Computed values

Crystal	Space group	Theory	Atomic volume [Å³ per atom]	measured
SmTaON₂ perovskite	-	DFT (PBE)	12.8	-
hexagonal Os3 Ta1	P6₃/mmc	DFT (PBE)	15.2	-
orthorhombic Cl1 F5	Cmc2₁	r2SCAN meta-GGA	14.5	-
MoN	R-3m	r2SCAN meta-GGA	10.0	MoN (P63mc): volume 10.01 Å³/atom (diffraction)
monoclinic Br2 Fe1 I4 Zr1	C2/m	r2SCAN+U	44.1	-
hexagonal As1 Cl4 I3 Ti1	P6₃mc	r2SCAN+D4	37.5	-
rhombohedral Ag4 Se5 Sn3	R3m	DFT (PBE)	25.3	-
RbKAuAs	Pmmn	r2SCAN+rVV10	30.3	-
trigonal C3 Li5 Nb2 Sc2	P3̄m1	r2SCAN meta-GGA	17.3	-
cubic Fe4 Hf1 Y1	F4̄3m	r2SCAN meta-GGA	15.5	-
trigonal Br6 Ge1 Rb2	P3̄m1	r2SCAN+rVV10	31.6	-
beta-ReCl4	P2/c	r2SCAN+rVV10	23.7	-